Simulation summary

As measured, C20H20F6O4PS12 (P-1) has a volume of 12.20 Å³/atom (293 K, diffraction). When C₂₀H₂₀F₆O₄PS₁₂ in P-1, no. 2 is calculated with BEEF-vdW, the atomic volume is 13 A^3/atom.

When Mg₂BeZn₂Te₅ in I-4m2, no. 119 is calculated with r2SCAN, the atomic volume is 29 A^3/atom.

When V₂Nb₂Ge₃ in R-3m, no. 166 is calculated with MACE-MPA-0 (machine-learned potential), the atomic volume is 17 A^3/atom.

When Li3SbS3 in R-3 is calculated with r2SCAN, the atomic volume is 21 A^3/atom.

When La₂Co₂PbGe₃Si₂ in C2, no. 5 is calculated with PBEsol, the atomic volume is 19 A^3/atom.

We ran r²SCAN+rVV10 on HfZr2Ni4Ge4 in Immm and found that its atomic volume is 15 A^3/atom.

When InGaAs₂ in P3m1, no. 156 is calculated with revPBE0, the atomic volume is 26 A^3/atom.

When cadmium zirconate (CdZrO₃) in Pnma, no. 62 is calculated with PBEsol, the atomic volume is 13 A^3/atom.